Computed values

BaSrHf2O6 (R3) | SevenNet-l3i5 (machine-learned potential) | compression modulus 109 GPa
KInMoWO8 (P3m1) | r²SCAN0 | theoretical Eg 6.82 eV
CuInGeO4 (I-4) | PBEsol (remark: without LO-TO splitting) | maximum zone-center phonon frequency (no LO-TO splitting) 695 1/cm
LaSeO3H (P21/m) | r²SCAN+D4 | average electron effective mass 2.42 m_0
Ga3AsBi2 (I-4m2) | optB88-vdW | V/N 30.6 A^3/atom
half-Heusler TiRhSb | RPA@r²SCAN | ΔEf -0.88 eV/atom
SrPd7 (Fm-3m) | HSE06 | electronic density of states near the Fermi level (within about 0.2 eV) 0.987 states/eV per atom
InGa3P2Sb2 (P3m1) | PET-OMat-S (machine-learned potential) | V/N 26.8 A^3/atom
pyrite-type PbO2 (Pa-3) | SG4 | softest optical mode frequency at q = 0 (negative if unstable) -43.48 1/cm
Sr2Bi2Se7 (Imma) | r²SCAN+D3(BJ) | V/N 30.2 A^3/atom
wurtzite AlSb | HISS | theoretical Eg 1.89 eV [experimental value: AlSb (cubic, F-43m): band gap 1.62 eV (298 K)]
CaTi2Pt2 (I4/mmm) | HSEsol (remark: without LO-TO splitting) | maximum zone-center phonon frequency (no LO-TO splitting) 313 1/cm
Al2BiSbO8 (Cmmm) | PET-OMAD-S (machine-learned potential) | VRH shear modulus G 105.9 GPa | VRH Young's modulus 268.6 GPa | νH 0.268 | vL (polycrystal) 7.118 km s⁻¹ | polycrystalline transverse sound velocity 4.006 km s⁻¹ | Debye characteristic temperature from elastic data 601.2 K
ordered BaSe0.25Te0.75 (Cmmm), under biaxial strain of -1.6% in the (001) plane | r2SCAN | total (electronic + ionic) dielectric constant 11.9
Rb2Cd2SnTe4 (C2/m) | LDA (remark: doubtful: it includes the strain energy of another functional's geometry) | ΔEf -0.58 eV/atom
TaNiGe (P-6m2) | r²SCAN+rVV10 | electronic density of states near the Fermi level (within about 0.2 eV) 0.563 states/eV per atom | avg. Fermi velocity vF 2.459 10⁵ m/s
ordered Ga0.4Al0.6N (Imm2) | PET-OMat-S (machine-learned potential) | ΔEf -1.07 eV/atom
In2MnZnF6 (Fm-3m), +2% biaxial strain in the (110) plane, other dimensions held | PBEsol | total magnetic moment per atom 0.50 μB per atom
CsRb2KS2 (P-4m2), uniaxial strain ∥ [100]: +1.2% | DSH | theoretical Eg 4.35 eV
Zn4SnGeO8 (F-43m) | rigid-ion Morse (force field) | V/N 10.7 A^3/atom
La2Ni (I4/mcm) | r2SCAN | theoretical Eg 0.00 eV
Br (Fmmm), P = 2 GPa | HSE06+D3(BJ) | V/N 30.3 A^3/atom [experimental value: Br (Cmce) at ambient pressure: volume 32.57 Å³/atom (123 K, diffraction)]
Pb2HgSnTe4 (R3m) | TASK | theoretical Eg 0.00 eV
Rb4Au4Se2TeS (Imm2), P = 4 GPa | HSE06 | theoretical lowest direct band-gap energy E_dir 3.013 eV